Simulation summary

[PBE+D3(BJ)] ZrSSe (P3m1): incompressibility = 38 GPa
[PBEsol] InN, under biaxial strain of +3% in the (0001) plane: wavenumber of the lowest-lying optical phonon at the Brillouin zone centre (negative if imaginary) = 89.74 1/cm
[MACE-MPA-0 (machine-learned potential)] BaAu5 (P6/mmm): V/N = 23.0 Å^3/atom; vs experimental value: volume 21.23 Å³/atom (diffraction)
[LDA] TiMoSe2S2 (P-6m2), -2% biaxial strain in the (0001) plane: density of states N(E) averaged over approximately E_F ± 0.2 eV = 0.285 states/eV per atom
[r2SCAN] PdNi3Sn4 (Pm) (remark: doubtful: it includes the strain energy of another functional's geometry): formation energy from the elements = -0.24 eV per atom
[r2SCAN] ScAl3N4 (Pm-3m), at 12 GPa: wavenumber of the lowest-lying optical phonon at the Brillouin zone centre (negative if imaginary) = 273.6 1/cm, mean clamped-ion dielectric constant = 5.867, zero-frequency electronic refractive index (directional average) = 2.422, Δn (n_e − n_o) = 0.000
[WC] L11 PtCo (R-3m): V/N = 13.1 Å^3/atom; vs experimental value: PtCo (P4/mmm): volume 13.34 Å³/atom (diffraction)
[PBEsol] Mg2GeZnO4 (Amm2): orientationally averaged effective hole mass (harmonic average) = 2.179 m0